First-principles data

| compound | space group | system | functional | volume [Å³/atom] | experimental value |
|---|---|---|---|---|---|
| tetragonal InNb | I4/mmm, tetragonal | - | r²SCAN+rVV10 | 21.1 | - |
| NbRh3 | Pm-3m | - | DFT (r2SCAN) | 14.5 | volume 14.34 Å³/atom (diffraction) |
| monoclinic Cd₁₆Hg₈Mg₈Se₃₁S | Cm, monoclinic | - | HSEsol | 27.5 | - |
| orthorhombic RuHf₄Sr₂₃O₃₂ | Cmmm, orthorhombic | - | DFT (r2SCAN) | 17.0 | - |
| rhombohedral ScBiTe₃ | R3m, rhombohedral | - | HSE06+D3 | 29.9 | - |
| Ba8Ca7La8Bi8CdO48 | C2/m | - | r²SCANh | 15.3 | - |
| orthorhombic MnY₂SbO₇ | Imma, orthorhombic | - | DFT (r2SCAN) | 12.1 | - |
| monoclinic Zr₄Sr₃BaO₁₂ | Pm, monoclinic | - | DFT (r2SCAN) | 14.2 | - |
| RhSn2 | I4/mcm | no spin | DFT (r2SCAN) | 19.7 | RhSn2 (I4/mcm): volume 19.37 Å³/atom (diffraction) |
| Gd2GeO5 | P21/c | - | DFT (r2SCAN) | 13.7 | - |
| monoclinic GaMg₂PN₄ | Pc, monoclinic | - | vdW-DF-cx | 11.1 | - |
| cubic Ni₁₆Mn₆As₇ | Fm3̄m, cubic | - | DFT (r2SCAN) | 12.3 | volume 12.77 Å³/atom (diffraction) |
| Sb24BAs7S48 | Cm | - | r²SCAN+D4 | 24.3 | - |
| cubic InCd₁₅Se₁₆ | Im3̄m, cubic | - | B3LYP | 24.4 | - |
| monoclinic Al₂Te₂Se | Cc, monoclinic | - | r²SCAN+rVV10 | 29.9 | - |
| tetragonal La₄Sb₂Te | I4̄2d, tetragonal | - | r²SCAN+rVV10 | 32.0 | - |
| orthorhombic CdHg₃Se₄ | Pmn2₁, orthorhombic | - | r²SCAN+rVV10 | 28.9 | - |
| orthorhombic Pb₇SiO₁₆ | Immm, orthorhombic | - | DFT (r2SCAN) | 13.3 | - |
| hexagonal Sn₂Ti₆As | P6̄2m, hexagonal | - | DFT (r2SCAN) | 17.9 | - |
| In31CrO32 | I4mm | - | DFT (r2SCAN) | 18.1 | - |
| hexagonal Zr₅Sb₄ | P6₃/mcm, hexagonal | - | r²SCAN+rVV10 | 22.0 | - |
| hexagonal Pt₃Ac₄Te | P6₃/mmc, hexagonal | - | DFT (r2SCAN) | 32.3 | - |
| PbAl2Ge2O8 | P-3 | - | r²SCAN+rVV10 | 14.6 | - |
| orthorhombic CoScSi₃ | Cmmm, orthorhombic | - | DFT (r2SCAN) | 15.1 | - |
| CuInSeS | I212121 | - | r²SCANh | 22.8 | - |
| hexagonal Ni₁₃Fe₃ | P6̄m2, hexagonal | - | DFT (r2SCAN) | 10.8 | - |
| monoclinic Nb₃HfC₄ | C2/m, monoclinic | - | DFT (r2SCAN) | 11.5 | - |
| AuTa2S4 | Imm2 | - | DFT (r2SCAN) | 21.3 | - |
| triclinic Zn₂C₈O₈N₁₂H₂₀BrCl₃ | P1, triclinic | - | HSE06+D3 | 10.4 | - |
| Li3NdP2 | P-3m1 | - | hybrid DFT (HSE06) | 16.9 | - |
| rhombohedral GaSmTe₂ | R3̄m, rhombohedral | - | DFT (r2SCAN) | 32.3 | - |
| orthorhombic Ir₃RhCs₁₂F₂₈ | Immm, orthorhombic | - | DFT (r2SCAN) | 20.5 | - |